Computed values

When ZnFe2CrN (P4/mmm, No. 123) is calculated with GAM, the magnetic moment per atom is 1.58 μB/atom.

When Cu10Ag4PtNi (Pm, No. 6) ([001] axis strained uniaxially by +1.5%) is calculated with hybrid DFT (HSE06), the calculated band gap is 0.00 eV.

We ran hybrid DFT (HSE06) on Cr7Si (Pm-3, No. 200) and found that its heat of formation is 0.85 eV/atom.

When Zn2HgMgSe2S2 (Cm, No. 8) is calculated with hybrid DFT (HSE06), the calculated minimum direct energy gap is 1.920 eV, the modulus of rigidity (Hill average) is 22.65 GPa, the isotropic Young's modulus in the Voigt–Reuss–Hill (VRH) scheme is 60.28 GPa, the VRH Poisson's ratio is 0.330, the isotropic aggregate VP is 4.203 km s⁻¹ and the transverse sound velocity vt of the polycrystalline aggregate is 2.116 km s⁻¹.

When TcHgF6 (C2/m, No. 12) (+1.12% [001]/[010] shear strain) is calculated with DFT-LDA (remark: doubtful: the average over energy may be far from the value at the Fermi level itself, and can even change the other way), the DOS within ~0.2 eV of EF is 1.515 states/eV per atom.

When MoRuNb2 (P4/mmm, No. 123) is calculated with DFT-LDA, the DOS within ~0.2 eV of EF is 0.481 states/eV per atom and the avg. Fermi velocity vF is 4.020 10⁵ m/s.

We ran HSE06+D3 on Se2S (P21, No. 4) (biaxially strained by -3.6% in the (001) plane) (remark: doubtful) and found that its conduction-band effective mass is 0.52 m₀.

We ran LAK on Ga4AuPt3Sr2 (P-4m2, No. 115) (biaxially strained by -1% in the (001) plane) and found that its DOS within ~0.2 eV of EF is 0.464 states/eV per atom.

Experimentally, HgI (I4/mmm) at ambient pressure has a volume of 35.39 Å³/atom (diffraction). When HgI (I4/mmm, No. 139) (at 1 gigapascals) is calculated with MACE-MPA-0+D3(BJ) (machine-learned potential), the volume is 34.3 A^3/atom.

When NiCuRb2Cl6 (P-3m1, No. 164) (+2% equibiaxial strain in (0001), other strain components zero) is calculated with MGGAC, the magnetic moment per atom is 0.30 μB/atom.

When CuLaF6 (R-3m, No. 166) is calculated with DFT (PBEsol) (remark: doubtful), the conduction-band effective mass is 1.04 m₀.

We ran hybrid DFT (HSE06) on AgRbBr3 (I4/m, No. 87) ([100] axis strained uniaxially by +3%) and found that its calculated band gap is 0.00 eV.